DFT results

Compound, Symmetry, Case, expt., Theory, Result
Fe6Ni2C, Fm-3m, -, -, r2SCAN meta-GGA, V/N 10.9 Å3/atom
K2P4O11, P1, -, -, r2SCAN meta-GGA, V/N 15.6 Å3/atom
CdGeSeBr2, Cmcm, -, -, r²SCAN+rVV10, formation energy -0.65 eV/atom
Li2BaSb2, I4/mmm, -, -, HSE06 hybrid DFT, theoretical band gap 0.26 eV
La2TiVO6, R-3, -, -, r²SCAN+U, net spin moment 0.00 μB/atom
Ba2TaO3N, I4mm, -, -, r²SCAN+rVV10, V/N 16.2 Å3/atom
KCuNiSe2, I-4m2, -, -, r2SCAN meta-GGA, calculated density 4.97 g/cm^3; E_compound − E_competing phases 47 meV per atom; cohesive energy of the solid 3.51 eV/atom; total density of states (TDOS) at EF 0.62 per eV per atom
LiMgBN2, I-4m2, -, -, r²SCANh, formation energy -1.08 eV/atom
NaPt2BeAs, I4/mmm, -, -, r²SCAN+rVV10, V/N 15.8 Å3/atom
transjordanite (dinickel phosphide), -, -, "formation enthalpy = -44 kcal/mol, or -0.636 eV/atom (298 K)", r2SCAN meta-GGA, formation energy -0.49 eV/atom
ferrous sulfide, P4_2/mnm, "double counting: following, kelvin: 600", "FeS (hexagonal troilite, P-62c): band gap = 0.04 eV", "PBEsol+DMFT at 600 K, paramagnetic", PM-phase electronic gap within DMFT 0.0 eV; largest long-lived local moment along one axis in paramagnetic DMFT 3.5 μ_B; largest equal-time local moment along one axis in DMFT 3.59 μ_B
CaMn2Al2, I4/mmm, -, -, r2SCAN meta-GGA, calculated density 3.38 g/cm^3; cohesive energy of the solid 3.20 eV/atom; total density of states (TDOS) at EF 0.444 per eV per atom
MnNi8Sb, I4_1/a, -, -, DFT (PBE), calculated density 9.02 g/cm^3; cohesive energy of the solid 4.52 eV/atom; total density of states (TDOS) at EF 1.15 per eV per atom
FeReN2, P6_3/mmc, -, -, r2SCAN meta-GGA, net spin moment 0.84 μB/atom
monoclinic LiFe(SO4)2, -, -, "ordered moment = 4.33 μB (for Fe, 1.85 K, neutron powder diffraction)", r2SCAN meta-GGA, largest site-resolved magnetic moment 3.97 μ_B; μ0M 0.00 T; energy of the lowest non-ferromagnetic order relative to the ferromagnetic state -25 meV per magnetic atom
TaW2BP2, Amm2, -, -, DFT (PBE), theoretical band gap 0.00 eV
Pd2Sn3Bi, R3m, -, -, r2SCAN meta-GGA, calculated density 9.08 g/cm^3; E_compound − E_competing phases 57 meV per atom; cohesive energy of the solid 3.66 eV/atom; total density of states (TDOS) at EF 0.38 per eV per atom
HfRuSi, P-62m, -, -, r2SCAN meta-GGA, V/N 15.5 Å3/atom
Li2BeCl4, Ama2, -, -, DFT (PBE), V/N 21.6 Å3/atom
lutetium tellurate, P2_12_12_1, -, -, r2SCAN meta-GGA, formation energy -2.75 eV/atom
manganese thiochromite, P6_3mc, -, -, r2SCAN meta-GGA, theoretical band gap 1.27 eV
Na2Li6PtO6, R-3, -, -, the RPA on the volume (on PBEsol's orbitals), RPA equilibrium volume 9.19 Å3/atom
CsLiF2, Fd-3m, -, -, DFT (PBE), formation energy -2.70 eV/atom
LiCuMgS2, P-3m1, -, -, r²SCANh, theoretical band gap 2.76 eV